Li2TiGeO5 in P4/nmm; HSEsol; calculated min. direct gap: 5.95 eV
L10 iron platinum in P4/mmm, no. 123; AM05; cell volume per atom: 13.3 Å^3/atom; vs measured: volume 13.70 Å³/atom (diffraction)
livingstonite (HgSb4S8); HSE06+D3; calculated min. direct gap: 1.77 eV
spinel MnFe2O4 in Fd-3m; PBE0; calculated electronic band gap: 2.37 eV; vs measured: MnFe2O4 (Fd-3m): optical gap 1.5 eV (nanostructure, 6 nm, diffuse reflectance)
B20 PtAl in P213, no. 198; r2SCAN+D4; cell volume per atom: 14.4 Å^3/atom
braunite (Mn7SiO12); revTPSS; E_form: -1.85 eV/atom; vs measured: formation enthalpy -4260 kJ/mol (braunite, 298.15 K)
Cr3Si-type trimolybdenum silicide; r2SCAN+D4; E_form: -0.35 eV/atom; vs measured: formation enthalpy -118.4 kJ/mol (298 K, thermochemical tables)
Na2Ti3O7 in P21/m; r2SCAN, harmonic (remark: without LO-TO splitting); highest phonon wavenumber at q = 0 (without LO–TO splitting): 910 cm⁻¹
β-gallium oxide in C2/m, no. 12; SCAN; lattice parameter along the a axis: 12.250 Å; unit cell dimension b: 3.041 Å; unit-cell parameter c: 5.809 Å; unit-cell angle β: 103.74 deg; vs measured: a = 12.226, b = 3.039, c = 5.808 Å (295 K, powder X-ray diffraction, on the paper's own axes)
paraelectric antimony sulfoiodide, lattice parameters and atomic positions from r2SCAN+rVV10; HSE06; calculated min. direct gap: 2.39 eV; vs measured: smallest direct gap 1.88 eV (paraelectric, along c, 298 K, E parallel to c, absorption edge)
cerium hexaboride (CeB6) in Pm-3m, no. 221; AM05; lattice parameter along the a axis: 4.087 Å; vs measured: a = 4.138 Å (165 K, diffraction)
terbium tetraboride (TbB4) in P4/mbm, no. 127; HSE06+D3; E_form: -0.71 eV/atom